{"formula": "orthorhombic Co1 La1 Y1", "sg": "Immm, no. 71", "case": "at 8 GPa", "xc": "AM05", "volume per atom [Å^3/atom]": 21.5}
{"formula": "orthorhombic Mo1 Ta3", "sg": "Immm, no. 71", "xc": "HSE03", "volume per atom [Å^3/atom]": 17.4}
{"formula": "hexagonal La1 Rh2 Zn3", "sg": "P6/mmm, no. 191", "case": "+2% strain applied along the [1-100] axis", "xc": "HISS", "volume per atom [Å^3/atom]": 17.7}
{"formula": "LaAgIn2", "sg": "R3m", "xc": "hybrid DFT (HSE06)", "volume per atom [Å^3/atom]": 25.3}
{"formula": "monoclinic Ge4 Si2 W3", "sg": "C2, no. 5", "xc": "DFT (r2SCAN)", "volume per atom [Å^3/atom]": 14.5}
{"formula": "bismuthinite (Bi2S3)", "sg": "Pnma", "case": "-0.75% biaxial strain in the (100) plane", "experiment": "unstrained Bi2S3 (Pnma): volume 25.11 Å³/atom (diffraction)", "xc": "MACE-MPA-0+D3(BJ) (machine-learned potential)", "volume per atom [Å^3/atom]": 24.2}
{"formula": "rhombohedral C3 Ga2 Hf5", "sg": "R-3m, no. 166", "case": "at 4 GPa", "xc": "DFT (r2SCAN)", "volume per atom [Å^3/atom]": 15.1}
{"formula": "bromellite (BeO)", "case": "biaxially strained by -2% in the (10-10) plane", "experiment": "unstrained BeO (P63mc): volume 6.90 Å³/atom (diffraction)", "xc": "PET-MAD-S 1.6 (machine-learned potential)", "volume per atom [Å^3/atom]": 6.6}
{"formula": "Ca3MgRh4N4", "sg": "I4/mmm", "xc": "r²SCAN+D3(BJ)-ATM", "volume per atom [Å^3/atom]": 14.9}
{"formula": "orthorhombic Al1 B2 N3", "sg": "Imm2, no. 44", "case": "at 6 GPa", "xc": "DFT-PBEsol", "volume per atom [Å^3/atom]": 7.1}
{"formula": "tetragonal Bi1 Ti1 Zr1", "sg": "I4/mmm, no. 139", "xc": "PET-OMat-S (machine-learned potential)", "volume per atom [Å^3/atom]": 22.8}
{"formula": "monoclinic As2 B1 Rb3", "sg": "C2/c, no. 15", "experiment": "volume 34.62 Å³/atom (diffraction)", "xc": "DFT (LDA)", "volume per atom [Å^3/atom]": 31.7}
{"formula": "BaNiSi2", "sg": "R3m", "xc": "WC", "volume per atom [Å^3/atom]": 20.4}
{"formula": "orthorhombic Ga1 Se2 Y3", "sg": "Immm, no. 71", "case": "biaxially strained by -1% in the (001) plane", "xc": "HSE03", "volume per atom [Å^3/atom]": 24.2}
{"formula": "orthorhombic Al3 Ba1 Mg1", "sg": "F222, no. 22", "xc": "MACE-MPA-0 (machine-learned potential)", "volume per atom [Å^3/atom]": 25.3}
{"formula": "orthorhombic Al5 As4 N1", "sg": "Imm2, no. 44", "xc": "SCAN+rVV10", "volume per atom [Å^3/atom]": 19.6}
{"formula": "cubic Al1 Ga3 Ge4 Pt4", "sg": "P-43m, no. 215", "xc": "vdW-DF2", "volume per atom [Å^3/atom]": 20.5}
{"formula": "ZrSe2", "sg": "R-3m", "xc": "rev-vdW-DF2", "volume per atom [Å^3/atom]": 26.1}
{"formula": "rhombohedral ordered ZnS0.8Te0.2", "sg": "R3m, no. 160", "case": "at 4.5 GPa", "xc": "hybrid DFT (HSE06)", "volume per atom [Å^3/atom]": 20.4}
{"formula": "PdInO2", "sg": "P63/mmc", "xc": "DFT (r2SCAN)", "volume per atom [Å^3/atom]": 14.0}
{"formula": "cubic In1 Li1 Sn1", "sg": "F-43m, no. 216", "experiment": "volume 24.80 Å³/atom (diffraction)", "xc": "OFR2", "volume per atom [Å^3/atom]": 22.2}
{"formula": "orthorhombic ordered Si0.5Ge0.5", "sg": "I212121, no. 24", "xc": "DFT-PBEsol", "volume per atom [Å^3/atom]": 21.3}
{"formula": "monoclinic Hf1 Se2 Te2 Zr1", "sg": "Cm, no. 8", "case": "biaxially strained by -3% in the (100) plane", "xc": "r²SCAN+D3(BJ)", "volume per atom [Å^3/atom]": 26.9}
{"formula": "SrMnGe", "sg": "P4/nmm", "experiment": "volume 24.26 Å³/atom (diffraction)", "xc": "DFT-PBEsol", "volume per atom [Å^3/atom]": 23.8}
{"formula": "trigonal Ga2 Si2 Sr1", "sg": "P-3m1, no. 164", "xc": "r²SCAN+rVV10", "volume per atom [Å^3/atom]": 22.2}
{"formula": "hexagonal Cd4 O3 S1", "sg": "P63mc, no. 186", "xc": "DFT-PBEsol", "volume per atom [Å^3/atom]": 18.1}
{"formula": "orthorhombic Cd2 S3 Se1 Zn2", "sg": "Cmm2, no. 35", "xc": "WC", "volume per atom [Å^3/atom]": 22.6}
{"formula": "tetragonal ordered HgS0.5Se0.5", "sg": "P-4m2, no. 115", "xc": "B3PW91", "volume per atom [Å^3/atom]": 28.1}
{"formula": "trigonal Ir2 Mg6 Rh1", "sg": "P-3m1, no. 164", "xc": "DFT-PBEsol", "volume per atom [Å^3/atom]": 16.2}
{"formula": "monoclinic C1 Ge2 Si4 Sn1", "sg": "Cm, no. 8", "case": "biaxially strained by -1.5% in the (001) plane", "xc": "PET-OMat-S (machine-learned potential)", "volume per atom [Å^3/atom]": 19.2}
{"formula": "cubic Al1 Fe3", "sg": "Fm-3m, no. 225", "case": "biaxially strained by +1.2% in the (111) plane", "xc": "LAK", "volume per atom [Å^3/atom]": 13.1}
{"formula": "orthorhombic Al2 As2 In1 P1", "sg": "Immm, no. 71", "xc": "PET-OMAD-S (machine-learned potential)", "volume per atom [Å^3/atom]": 18.7}